First-principles data

Crystal	Space group	Case	Method	Remark	Result	experiment
AlCu(100) slab	C2/m	film thickness 12.9 Å	PBE	-	surface formation energy 0.8 J/m2	-
Cd3SSeTe	P3m1	neutral cadmium self-interstitial (Cd_{i}), 36-atom cell, chemical potentials of the pure elements	PBE+D3(BJ)	doubtful: it includes the strain energy of another functional's geometry	formation enthalpy 1.2 eV	-
ZrTi2FeNi2(010) slab	P21/m	film thickness 8.2 Å	PBEsol	doubtful	average distance from each atom to its closest neighbor 2.455 angstrom; film thickness (nucleus to nucleus) 6.321 angstrom; shortest interatomic distance 2.394 angstrom	-
Fe	-	(110) film, about 8 Å thick	PBE	-	D(E) averaged from about 0.2 eV below to about 0.2 eV above E_F 1.145 states/eV per atom; near-E_F spin polarization -4.03 %; highest spin magnetic moment among all atomic sites 2.577 Bohr magnetons	-
CaZn2P2(11-20) slab	P-3m1	film thickness 6.0 Å	WC	-	ionization energy 4.3 eV	CaZn2P2 (P-3m1): ionisation energy 5 eV (powder, photoelectron yield spectroscopy)
Na2LiGaAs2(110) slab	Cmce	film thickness 9.2 Å	PBE+D3	-	ionization energy 3.9 eV	-
MgZn2Se3(11-20) slab	P3m1	film thickness 6.1 Å	r²SCAN	-	ionization energy 6.0 eV	-
Ga2AlN3	Cm	neutral aluminum-on-gallium antisite (Al_{Ga}) (site 3 of 4), 24-atom cell, chemical potentials of the pure elements	PBE	doubtful: it includes the strain energy of another functional's geometry	formation enthalpy -2.1 eV	-
ordered PtGe0.5Si0.5	Pmn21	-	PBE	-	heat of formation -0.6 eV/atom	-
ScIn2GaO6	R3	-	PBE0	doubtful: it includes the strain energy of another functional's geometry	alloy formation enthalpy from the R3 parent compounds ScIn3O6 and ScGa3O6 18.04 meV atom⁻¹	-
As2Se2S	C2/m	-	PBE+D3(BJ)	-	electron effective mass 0.27 m_0	-
Ba2MnO3	C2/c	neutral Mn vacancy, 24-atom cell	PBE	not the ground state	mean outward NN displacement Δr around the defect 0.301 angstrom; largest displacement of a host atom 0.499 angstrom	-
SnGeTeSe	Pm	-	PET-MAD-S 1.6 (machine-learned potential)	doubtful: it includes the strain energy of another functional's geometry	alloy formation enthalpy from the Pmn21 parent compounds SnGeSe2 and SnGeTe2 14.27 meV atom⁻¹	-
Ga2AsCl	Pmn21	-	PBEsol	-	heat of formation -0.3 eV/atom	-
SnSiO4	C2221	-	PBEsol	-	electron effective mass 0.54 m_0	-
TaNb2(001) slab	Fmmm	film thickness 21.1 Å	LDA (VWN)	-	D(E) averaged from about 0.2 eV below to about 0.2 eV above E_F 1.408 states/eV per atom	-